TiMo in Cmmm, [100]–[010] shear strain: +2.4% | GGA-PBEsol (remark: without LO-TO splitting) | top optical phonon: 238 cm⁻¹
Zn5In in R32 | PET-OMAD-S (machine-learned potential) (remark: without LO-TO splitting) | top optical phonon: 185 cm⁻¹
CaZn2P2 in P-3m1, -3% equibiaxial strain in (10-10) | GGA-PBEsol (remark: without LO-TO splitting) | top optical phonon: 321 cm⁻¹
PbZnI4 in R-3m | LDA (remark: without LO-TO splitting) | top optical phonon: 160 cm⁻¹
CdZn3S4 in P-43m | GGA-PBEsol (remark: without LO-TO splitting) | top optical phonon: 319 cm⁻¹
Sn3Si2GeO12 in P2 | GGA-PBE (remark: without LO-TO splitting) | top optical phonon: 979 cm⁻¹
BiSbSeTe2, 2D sheet, uniaxially strained in-plane by +1.6%, normal to a shortest lattice vector | MACE-MPA-0 (machine-learned potential) (remark: without LO-TO splitting) | top optical phonon: 190 cm⁻¹
CdTe (cadmium(II) telluride), -1.5% [111] uniaxial strain | GGA-PBE (remark: without LO-TO splitting) | top optical phonon: 133 cm⁻¹ [measured: unstrained CdTe (F-43m): highest zone-centre phonon 141 cm⁻¹ (Raman scattering)]
ordered In0.5Ga0.5Se in R3m, +2% equibiaxial strain in (0001) | PBE+D3(BJ) (remark: without LO-TO splitting) | top optical phonon: 254 cm⁻¹
Hf3Nb3C4 in P3m1 | MACE-MPA-0 (machine-learned potential) (remark: without LO-TO splitting) | top optical phonon: 581 cm⁻¹
hexagonal lutetium(III) oxide | GGA-PBE (remark: without LO-TO splitting) | top optical phonon: 522 cm⁻¹ [measured: Lu2O3 (Ia-3): highest zone-centre phonon 612 cm⁻¹ (Raman)]
LiCa3MgB3N6 in R-3m, +3.6% equibiaxial strain in (0001) | GGA-PBEsol (remark: without LO-TO splitting) | top optical phonon: 1721 cm⁻¹